{"formula": "Ca2PtO4", "sg": "I4/mmm", "xc": "DFT-r2SCAN", "formation energy [eV per atom]": -2.0}
{"formula": "ordered K0.5Na0.5NbO3", "sg": "Pm", "xc": "DFT-r2SCAN", "formation energy [eV per atom]": -2.7}
{"formula": "B4 magnesium monosulfide", "xc": "DFT-r2SCAN", "formation energy [eV per atom]": -1.7, "experiment": "MgS (Fm-3m): formation enthalpy -347 kJ/mol (298 K)"}
{"formula": "MgRh2P", "sg": "Pnma", "xc": "DFT-r2SCAN", "formation energy [eV per atom]": -0.8}
{"formula": "Li5TaO5", "sg": "C2/m", "xc": "r2SCAN+rVV10", "formation energy [eV per atom]": -2.6}
{"formula": "MgCd2Se2S", "sg": "Cmc21", "xc": "DFT-HSE06", "formation energy [eV per atom]": -1.0}
{"formula": "Ba3GaN", "sg": "Imma", "case": "no spin", "xc": "rev-vdW-DF2", "formation energy [eV per atom]": -0.4}
{"formula": "PrGaSi", "sg": "Cmcm", "xc": "DFT-r2SCAN", "formation energy [eV per atom]": -0.5}
{"formula": "BaSnGe3O9", "sg": "P-6c2", "xc": "r2SCANh", "formation energy [eV per atom]": -2.1}
{"formula": "MgHf3N4", "sg": "Pm-3m", "xc": "DFT-r2SCAN", "formation energy [eV per atom]": -1.9}
{"formula": "Hf3SiO8", "sg": "C2", "xc": "DFT-HSE06", "formation energy [eV per atom]": -3.4}
{"formula": "NaMg3Hg2", "sg": "Pmma", "xc": "DFT-r2SCAN", "formation energy [eV per atom]": -0.2}
{"formula": "CdZn7O8", "sg": "P3m1", "xc": "DFT-HSE06", "formation energy [eV per atom]": -1.5}
{"formula": "Ca2Pd2Al", "sg": "C2/c", "xc": "DFT-r2SCAN", "formation energy [eV per atom]": -0.8}
{"formula": "Y2MoO5", "sg": "Pnma", "xc": "r2SCAN+U", "formation energy [eV per atom]": -3.2}
{"formula": "barium manganese arsenide", "sg": "P-3m1", "xc": "DFT-r2SCAN", "formation energy [eV per atom]": -0.9}
{"formula": "MgInAlS4", "sg": "I-4", "xc": "r2SCAN+rVV10", "formation energy [eV per atom]": -1.2}
{"formula": "C14 Laves phase NbFe2", "xc": "DFT-r2SCAN", "formation energy [eV per atom]": 0.0, "experiment": "formation enthalpy -14.7 kcal/mol (298 K)"}
{"formula": "DyPd8P2", "sg": "C2/m", "xc": "DFT-r2SCAN", "formation energy [eV per atom]": -0.7}
{"formula": "BiZn2VO6", "sg": "P-1", "xc": "DFT-r2SCAN", "formation energy [eV per atom]": -1.9}
{"formula": "L10 NiCu", "sg": "P4/mmm", "xc": "DFT-r2SCAN", "formation energy [eV per atom]": 0.1}
{"formula": "La2Cu2Tl", "sg": "P4/mbm", "xc": "DFT-r2SCAN", "formation energy [eV per atom]": -0.3}
{"formula": "CrB-type LaGa", "xc": "DFT-r2SCAN", "formation energy [eV per atom]": -0.7}
{"formula": "BaZr4Te8", "sg": "P-3m1", "xc": "r2SCAN+rVV10", "formation energy [eV per atom]": -1.2}
{"formula": "ordered Ba0.5Sr0.5NbO3", "sg": "P4/mmm", "xc": "DFT-r2SCAN", "formation energy [eV per atom]": -3.1}
{"formula": "Lu4Zr3O12", "sg": "P-1", "xc": "DFT-r2SCAN", "formation energy [eV per atom]": -3.8}
{"formula": "Rb2TeS4", "sg": "C2/m", "xc": "r2SCANh", "formation energy [eV per atom]": -0.7}
{"formula": "GaTa3O9", "sg": "Pmc21", "xc": "DFT-r2SCAN", "formation energy [eV per atom]": -2.8}
{"formula": "cubic strontium titanium trioxide", "sg": "Pm-3m", "xc": "r2SCAN+U", "formation energy [eV per atom]": -3.5, "experiment": "formation enthalpy -1671 kJ/mol (298 K, Kubaschewski's thermochemical tables)"}
{"formula": "Li3YAs2", "sg": "P-3m1", "xc": "DFT-r2SCAN", "formation energy [eV per atom]": -1.2}
{"formula": "Cu2SiSe3", "sg": "Cc", "xc": "r2SCANh", "formation energy [eV per atom]": -0.4}
{"formula": "VZnAl2", "sg": "P4/mmm", "xc": "DFT-r2SCAN", "formation energy [eV per atom]": -0.2}